DFT results

compound; symmetry; case; method; result; expt.
BeHg5Te6; Cm; (010) surface, 20.2 Å film; DFT-r2SCAN; calculated lowest direct bandgap 0.619 eV; -
HgZn3STe3; P3m1, #156; (11-20) face, 6.4 Å thick layer; DFT-HSE06; calculated lowest direct bandgap 2.466 eV; -
WMoSSe3; P21/m, #11; nanosheet, N = 2 layers; HISS; "calculated lowest direct bandgap 2.153 eV; hole conductivity effective mass (directional harmonic mean) 1.113 m_e"; -
NaLiTe; Pnma; (010) surface, 4.6 Å film; DFT-r2SCAN; calculated lowest direct bandgap 2.538 eV; -
BeGeSb2; I-42d, #122; (110) face, 4.1 Å thick layer; HISS; calculated lowest direct bandgap 1.518 eV; -
ordered ZnS0.6Se0.4; Imm2, #44; (100) face, 3.9 Å thick layer; DFT-HSE06; calculated lowest direct bandgap 3.774 eV; -
RbSr2TaO5; Immm, #71; (010) face, 12.5 Å thick layer; DFT-PBEsol; calculated lowest direct bandgap 2.090 eV; -
Bi2Se2Te; Immm, #71; (100) face, 8.5 Å thick layer; DFT (LDA); calculated lowest direct bandgap 0.985 eV; bulk Bi2Se2Te (alloy, R-3m): band gap = 0.25 eV (ARPES at 10-80 K)
GaAl3BAs5; Imm2; (010) surface, 7.7 Å film; HSEsol; calculated lowest direct bandgap 1.456 eV; -
BiAsSe3; R3m, #160; nanosheet, N = 3 layers; DFT (LDA); calculated lowest direct bandgap 0.389 eV; -
PdGeS3; Cmc21, #36; nanosheet, 1-layer; DFT-HSE06; calculated lowest direct bandgap 2.306 eV; -
Ba2YO3F; P4/nmm; (100) surface, 10.8 Å film; HSE12s; calculated lowest direct bandgap 3.609 eV; -
K2MoO2S2; C2/c, #15; (001) face, 8.2 Å thick layer; DFT-HSE06; calculated lowest direct bandgap 3.533 eV; -
Ag2SeO4; Fddd, #70; (001) face, 6.3 Å thick layer; DFT-HSE06; calculated lowest direct bandgap 3.151 eV; -
MgLu2TiO6; P21/c, #14; (010) face, 5.5 Å thick layer; SOGGA; calculated lowest direct bandgap 3.270 eV; -
Ca2MoO5; C2, #5; (100) face, 12.9 Å thick layer; DFT-HSE06; calculated lowest direct bandgap 4.199 eV; -
Pb2CdSeTe2; C2/m, #12; (110) face, 4.2 Å thick layer; DFT-HSE06; calculated lowest direct bandgap 2.107 eV; -
BaPdO3; P63mc, #186; (11-20) face, 5.7 Å thick layer; DFT-HSE06; calculated lowest direct bandgap 3.428 eV; -
K3OBr; P4/mbm, #127; (100) face, 14.5 Å thick layer; HISS; calculated lowest direct bandgap 1.996 eV; -
InGeTe; R-3m; sheet, 1 layer; HSE12; calculated lowest direct bandgap 1.027 eV; -
LiBaBi; P4/nmm, #129; (100) face, 12.4 Å thick layer; DFT-r2SCAN; calculated lowest direct bandgap 1.136 eV; -
Mo3S3SeTe2; Cm, #8; -; vdW-DF3-opt1; calculated lowest direct bandgap 0.973 eV; -
LiNbO3-type MgTiO3; -; (11-20) face, 10.1 Å thick layer; DFT-HSE06; calculated lowest direct bandgap 4.573 eV; bulk MgTiO3 (R-3): band gap = 3.7 eV (298 K)
BiPO4; Cmcm, #63; -; HSEsol; calculated lowest direct bandgap 5.389 eV; -